With DD-RSH-CAM with spin-orbit coupling, we obtain for chalcopyrite MgSnAs2 a calculated E_g of 1.39 eV. Experiment gives Cd0.5Zn0.5S0.5Se0.5 (wurtzite, P63mc) a band gap of 2.43 eV (film, 300 K, optical transmission). With DD-r2SCANH with spin-orbit coupling, we obtain for CdZnSeS (R3m) a calculated E_g of 2.53 eV. With HSE06, we obtain for Li2Er2B2TeO10 (P2_1/c, No. 14) (remark: 4f levels left out) a calculated E_g of 5.21 eV. With HSE06, we obtain for Rb2K12Se7 (P-6) a calculated E_g of 2.66 eV. With HSE06, we obtain for MgGa2GeN4 (Pmn2_1, No. 31) a calculated E_g of 3.63 eV. With DD-r2SCANH with spin-orbit coupling, we obtain for BaTe3O8 (P42/m) a calculated E_g of 4.41 eV. Calculations on Sc3MoN4 (P-1, No. 2) with HSE06 yield a calculated E_g of 0.30 eV. Calculations on CsH2PO3 (P2_1/c, No. 14) with an optimally tuned hybrid with spin-orbit coupling yield a calculated E_g of 10.06 eV. Calculations on Rb2Cd2Si2O7 (C2/c, No. 15) with HSE06 yield a calculated E_g of 4.28 eV. With r2SCAN, we obtain for TiVGaC (P-3m1) a calculated E_g of 0.00 eV. With r2SCAN, we obtain for CeCuAl4 (Cmcm, No. 63) a calculated E_g of 0.00 eV. With r2SCANh, we obtain for ZnAlAsS (Pmn2_1, No. 31) a calculated E_g of 2.71 eV.